DFT results

compound  space group  case  functional  remark  result  lab value
CaZrCd4Sb4  #10  -  PBE  doubtful: it includes the strain energy of another functional's geometry  ΔEf -0.2 eV per atom  -
B2 LuAu  Pm-3m  -  PBE  -  cell volume per atom 22 A^3/atom  volume = 21.35 Å³/atom (diffraction)
body-centered cubic Nb  -  at 4 GPa  PBEsol  -  cell volume per atom 17 A^3/atom  Nb (Im-3m) at ambient pressure: volume = 18.56 Å³/atom (diffraction)
L12 PdNi3  -  -  PET-OMat-S (machine-learned potential)  -  ΔEf 0.0 eV per atom  -
Ge9C  #160  -  PET-MAD-S 1.6 (machine-learned potential)  -  cell volume per atom 21 A^3/atom  -
C  #227  uniaxial strain ∥ [001]: -3%  PBE  -  min. optical phonon freq. at Γ (imag. as negative) 1315 1/cm  -
SnGeTi2O8  #47  ε = +1.6% along [001], all other strain components zero  PBEsol  -  electron effective mass 0.50 mₑ  -
SnNiBr4  -  atomically thin sheet, fixed CoNiBr4 cell  WC  -  calculated band gap Eg 0.0 eV  -
SbAgSn2Al2  #187  -  PBE+D3  -  calculated band gap Eg 0.0 eV  -
RuAl2  I4/mmm  at 8 GPa  PBEsol  without LO-TO splitting  top zone-centre optical mode 479 1/cm  -
ordered Nb0.5Ta0.5Mo  #225  -  PET-OMat-S (machine-learned potential)  -  ΔEf -0.1 eV per atom  -
VW2N3  #155  -  LDA  -  cell volume per atom 9 A^3/atom  -
LuScTa2O8  #5  (001) biaxial strain, ε = -1%  PBE  -  cell volume per atom 12 A^3/atom  -
Sc6InAlN8  #47  uniaxial strain ∥ [100]: -0.75%  PBE  -  hole effective mass (harmonic mean over directions) 0.377 mₑ; ΔE vs. the undeformed cell 0.765 meV per atom; uniaxial normal stress (compression negative) -2.759 GPa  -
Co4HfZrSi4  #123  uniaxial strain ∥ [110]: +2.4%  r2SCAN  -  D(E) averaged from about 0.2 eV below to about 0.2 eV above EF 0.514 states/eV per atom; ΔE vs. the undeformed cell 7.215 meV per atom; uniaxial normal stress (compression negative) 7.060 GPa  -
Cd2MgS3  #156  +3.6% biaxial strain parallel to (0001), zero out-of-plane strain  PBEsol  -  electron effective mass 0.15 mₑ  -
CSi5  #187  -  PBEsol  -  D(E) averaged from about 0.4 eV below to about 0.4 eV above EF 0.151 states/eV per atom  -
Li2Mg2CO  #160  at 4.5 GPa  PBEsol  -  cell volume per atom 11 A^3/atom  -
MgZn2O3  #156  (0001) biaxial strain, ε = +1.5%  PBE  -  min. optical phonon freq. at Γ (imag. as negative) 79.91 1/cm  -
Y2CoAl8  #123  at 5 GPa  rSCAN  -  cell volume per atom 17 A^3/atom  -
Fe3O4  Fd-3m  +1.6% biaxial strain in the (110) plane  PBEsol  not the ground state  D(E) averaged from about 0.4 eV below to about 0.4 eV above EF 0.882 states/eV per atom; spin polarization P close to the Fermi level -92.43 %; maximum local spin moment 3.376 Bohr magnetons; ΔE vs. the undeformed cell 3.261 meV per atom; ⟨σ∥⟩ (tension positive) 3.732 GPa  unstrained Fe3O4 (Fd-3m): ordered moment = 3.6 μB (single crystal, for Fe, 298 K, B (octahedral) site, possibly 1.2% Ti, room temperature uncertain)
Ti4C3N  #221  -  PET-OMat-S (machine-learned potential)  -  min. optical phonon freq. at Γ (imag. as negative) 287.0 1/cm  -
SnZnO2  #11  -  PBEsol+D3(BJ)  -  ΔEf -1.3 eV per atom  -
AsTaO4  Cmmm  on the lattice of SbTaO4  TPSS  -  calculated min. direct gap 1.735 eV  -
RuCoSi4  #166  -  PBE  -  D(E) averaged from about 0.2 eV below to about 0.2 eV above EF 0.345 states/eV per atom  -
MnZn  #221  -  MACE-MPA-0 (machine-learned potential)  -  cell volume per atom 14 A^3/atom  volume = 14.47 Å³/atom (diffraction)
SnGe2O6  #5  P1-type order, 33% pairs of dissimilar atoms  r2SCAN  -  volumetric mass density 4.571 g cm⁻³; mean nearest-neighbour distance 1.793 Å; lattice constant a 8.785 Å; unit-cell edge length b 5.007 Å; length of lattice vector c 11.89 Å; lattice angle β of the conventional cell 90.21 degrees  -
ordered AlTe0.5Se0.5  #160  -  LDA  -  cell volume per atom 27 A^3/atom  -
rutile (TiO2)  -  shear strain of +3.6% between the [110] and [001] directions  AM05  -  hole effective mass (harmonic mean over directions) 3.944 mₑ; ΔE vs. the undeformed cell 4.979 meV per atom; shear stress 4.253 GPa  unstrained TiO2 (anatase, I41/amd): hole mass = 0.8 m_e
KNi2P4  Fddd  -  PBE  -  maximum local spin moment 0.000 Bohr magnetons  -
ZrSiO4  #46  -  revTPSS  doubtful: it includes the strain energy of another functional's geometry  ΔEf -2.9 eV per atom  ZrSiO4 (zircon, I41/amd): formation enthalpy = -2033.4 kJ/mol, or -3.5125 eV/atom
VOCl  Pmmn  +2.25% biaxial strain in the (001) plane  r2SCAN+rVV10  -  maximum local spin moment 1.542 Bohr magnetons; ΔE vs. the undeformed cell 9.931 meV per atom; ⟨σ∥⟩ (tension positive) 4.283 GPa  unstrained VOCl (orthorhombic, Pmmn): ordered moment = 1.48 μB (for V, 4 K)